Calculated properties

Formula, Symmetry, System, Theory, Remark, Result, observed
HgCdSTe, R3m, +1.5% biaxial strain in the (10-10) plane, PET-OMAD-S (machine-learned potential), -, V/N 29.9 Å³/atom, -
AlCu, R3̄m, +1.5% uniaxial strain along [0001], PBE, -, strain averaged over the two transverse directions -0.357 %, -
ordered In₀.₅Al₀.₅N, Cm, -0.75% uniaxial strain along [010], PBEsol, -, V/N 12.8 Å³/atom, -
ScBi₂RuO₆, R3, -, SevenNet-0 (machine-learned potential), -, B0 88 GPa, -
HfPtS₂Se₂, Pm, +4.5% shear strain between [010] and [100], HSE06@PBE, -, theoretical bandgap energy 0.81 eV, -
ordered PbS₀.₂₅Se₀.₇₅, Imma, -, PET-OMAD-S (machine-learned potential), -, G_VRH 22.01 GPa; polycrystalline Young's modulus (Hill) 57.37 GPa; maximum zone-centre phonon frequency ω_max of the modelled cell 175.9 cm^-1; E − E(Pmm2 ordering) -0.948 meV per atom, -
Sr₂Mn₂O₅, Pbam, "+1.5% biaxial strain in the (010) plane, other dimensions held", PBE+U, not the ground state, magnetic moment 0.89 μ_B/atom, -
Ba₂TaSnO₆, P4/mmm, -, revTPSS, -, density of electronic states g(E) within roughly 0.2 eV on either side of the Fermi level 0.091 states/eV per atom, -
BiBO₃, Pnma, at 3 GPa, PBEsol, -, a 5.629 Å; cell parameter along the b axis 5.046 Å; cell length c 7.989 Å; ρ_calc 7.838 g/cm3; mean NN distance 1.569 Å; average of the 9 shortest interatomic distances from the Bi site 2.518 Å, -
W2Mo2SSe7, Cm, +1.5% biaxial strain in the (100) plane, PBE+D3(BJ), -, longest center-to-vertex distance in the W coordination polyhedron 2.552 Å; out-of-plane strain ε⊥ for the (100) orientation -0.572 %, -
Ni₃Fe, R3̄m, +1% biaxial strain in the (0001) plane, PBEsol, -, density of electronic states g(E) within roughly 0.2 eV on either side of the Fermi level 1.218 states/eV per atom; mean Fermi velocity ⟨vF⟩ 2.650 10⁵ m/s; spin polarisation in the vicinity of the Fermi level -68.59 %; maximum atom-resolved spin moment 2.480 μB; E(ε) − E(0) 2.798 meV per atom; mean in-plane stress (negative in compression) 4.460 GPa, "unstrained Ni3Fe (Pm-3m): ordered moment 2.97 μB (for Fe, neutron diffraction)"
Co₂Cu, P4/mmm, -, PBEsol, -, formation energy from the elements 0.83 eV atom⁻¹, -
ordered Sn₀.₂₅Si₀.₇₅O₂, Cmmm, +2.25% shear strain between [010] and [001], GLLB-SC, -, CBM effective mass 0.41 m₀, -
HfNiSi2, P4/mmm, -, r2SCAN, -, V/N 14.0 Å³/atom, -
AgAu₂N, P4/mmm, +0.5% biaxial strain in the (001) plane, PBEsol, -, V/N 19.1 Å³/atom, -
R8 Sn, R3̄, -, PBEsol, -, ρ_calc 6.530 g/cm3; mean NN distance 2.851 Å; a 11.29 Å; cell length c 6.565 Å; min. NN distance for Sn 2.851 Å, "Sn (white tin (tetragonal), I41/amd): density 7.31 g/cm³"
KMn₃NbO₉, Pmn2₁, -, PBE+U, -, maximum atom-resolved spin moment 3.350 μB, -
HfSi3C4, P3m1, -, PBE, -, V/N 11.9 Å³/atom, -
YSc₂InN₄, Cm, -, PET-OMAD-S (machine-learned potential), -, B0 178 GPa, -
LiAl, P4/mmm, -, PET-OMat-S (machine-learned potential), -, V/N 15.4 Å³/atom, -
RbFe₂Bi₂, I4/mmm, spins alternating (001) planes, r2SCAN, -, magnetic moment 0.00 μ_B/atom, -
Ga-I, -, -, PBE, -, V/N 20.3 Å³/atom, volume 19.47 Å³/atom (diffraction)
Sr2TiIrO6, P4/mbm, -, PBE, -, V/N 12.3 Å³/atom, -
ordered Mg₀.₅Zn₀.₅O, R3m, +0.8% biaxial strain in the (0001) plane, PBEsol, -, ε(0) 7.7, -